DFT results

Q: What does HSE06@PBE give for Zn4GeSiO8 (P3m1)?
A: The calculated smallest valence-to-conduction band gap at the same k-point is 3.826 eV.

Q: What does PBE give for La2MnAuAl6 (P4mm)?
A: The lattice parameter along the a axis is 4.335 angstrom and the cell length c is 11.14 angstrom.

As measured, unstrained LaAsTe (Pnma) has a volume of 28.05 Å³/atom (153 K, diffraction).
Q: What does r2SCAN give for LaAsTe (Pnma) (+2.4% biaxial strain in the (001) plane)?
A: The volume per atom is 29.8 Å3/atom.

Task: estimate the PBE result for Co2Ag3Cu (P2/m) (at 1.5 GPa).
Answer: magnetic moment per atom 0.56 μB per atom

Task: estimate the PBEsol result for ordered Sc0.5In0.5N (P4/mmm) (+3% uniaxial strain along [001], other dimensions held).
Answer: average nearest-neighbor distance 2.272 angstrom, shortest Sc nearest-neighbour distance 2.272 angstrom and longest Sc bond length in the first coordination shell 2.369 angstrom

As measured, ZnTe (F-43m) has a shear modulus of 23.5 GPa, a Young's modulus of 61.1 GPa, a C11 of 71.3 GPa (cubic), a C12 of 40.9 GPa (cubic) and a C44 of 30.8 GPa (cubic).
Task: estimate the LDA result for ZnTe (F-43m).
Answer: Voigt–Reuss–Hill shear modulus 26.35 GPa, E_Hill 68.31 GPa, elastic stiffness coefficient c11 78.48 GPa, elastic stiffness coefficient c12 44.50 GPa and elastic stiffness coefficient c44 35.37 GPa

Q: What does PBEsol give for Ti6AlSiC4 (P-6m2) (-2.25% biaxial strain in the (0001) plane, other dimensions held)?
A: The average nearest-neighbor distance is 2.174 angstrom, the shortest Al nearest-neighbour distance is 2.825 angstrom and the longest Al bond length in the first coordination shell is 2.980 angstrom.

Task: estimate the PBEsol result for RuCo2Pt2Si10 (I4mm) (at 12 GPa).
Answer: average DOS within approximately ±0.4 eV of the Fermi level 0.273 states/eV per atom